(0001)-oriented Al3DyC3 surface (R3m, No. 160) by r²SCAN+rVV10 (remark: may be polar) -> surface energy per unit area 1.8 J/m2
AgNa2SbO4 (P2/c, No. 13) by DFT (PBEsol) -> shear modulus 34 GPa, Young's modulus E 86 GPa
Hf12ZrN7 (R-3) by DFT (r2SCAN) -> volume 15 Å³/atom
CuSi2O5 (P-1) by r²SCAN+U+rVV10 -> E_form -2.5 eV/atom
strontium manganese trioxide (SrMnO3) (Pnma, No. 62) by r²SCAN+rVV10 -> volume 12 Å³/atom; vs lab value: SrMnO3 (P63/mmc): volume = 11.64 Å³/atom (diffraction)
Ru4HfGe2 (P42/mnm, No. 136) by DFT (r2SCAN) -> E_form -0.3 eV/atom
Hf20BaSe12 (P2/m, No. 10) by DFT (r2SCAN) -> E_form -1.0 eV/atom
Po4O16SeTe3 (P1, No. 1) by r²SCAN+rVV10 -> shear modulus 29 GPa, Young's modulus E 76 GPa